formula, symmetry, method, mean atomic volume [Å³ per atom], measured
ZnN2H4Te, "P21, No. 4", r²SCAN+rVV10, 12.8, "volume = 13.15 Å³/atom (293 K, diffraction)"